Calculated properties

crystal & symmetry & case & expt. & theory & remark & ionisation energy [eV] \\
\hline
SiSSe & P3m1 & sheet, 3 layers & - & r²SCAN+rVV10 & doubtful & 6.3 \\
Rb3Cs3Cl3IBr2 (100) surface & Cmm2, No. 35 & film thickness 8.7 Å & - & GGA-PBE & - & 4.6 \\
In2AlP2As & P3m1 & (11-20) surface, 4.2 Å film & - & HSE06@PBE & - & 5.9 \\
SnGeO4 & I-4m2 & (100) surface, 3.9 Å film & - & HSE06@PBE & - & 9.0 \\
Ge (111) surface & - & 13.3 Å slab, dangling bonds saturated with H & - & HSE & - & 4.8 \\
ordered In0.5Al0.5N (110) surface & I-42d, No. 122 & film thickness 8.3 Å & - & rev-vdW-DF2 & - & 5.4 \\
MoSSe & P-3m1, No. 164 & ultrathin sheet, layer number N = 1 & - & HSE06@PBE & doubtful & 6.2 \\
Hg3CdZn2Te6 (010) surface & Cm, No. 8 & film thickness 20.1 Å & - & HSE & - & 5.4 \\
2H-SiC & P63mc & (11-20) surface, 9.2 Å film, hydrogen-capped & - & HSE06@PBE & - & 5.7 \\
ZrGeO4 & I41/a & (001) surface, 10.5 Å film & - & PBE+rVV10L & - & 7.5 \\
AlGaO3 (11-20) surface & R3c, No. 161 & film thickness 4.9 Å & - & PBE+D3(BJ) & - & 6.7 \\
WS2 & P63/mmc, No. 194 & ultrathin sheet, layer count 2 & WS2 (R3m): ionisation energy = 5.74 eV (film, 1 layer) & PBE0@PBE & - & 5.9 \\
ordered Cd0.5Zn0.5Cl2 & C2/m, No. 12 & ultrathin sheet, layer number N = 1 & - & HSE06@PBE & - & 8.8 \\
zinc-blende HgTe (110) surface & - & film thickness 13.8 Å & HgTe (F-43m): ionisation energy = 5.5 eV (photoelectric threshold) & HSE & - & 5.3 \\
Cd2SbPS6 & Cm, No. 8 & ultrathin sheet, layer count 2 & - & PBE+D3(BJ) & doubtful & 5.9 \\
KBiS2 & R-3m & (11-20) surface, 12.3 Å film & - & GGA-PBEsol & - & 4.5 \\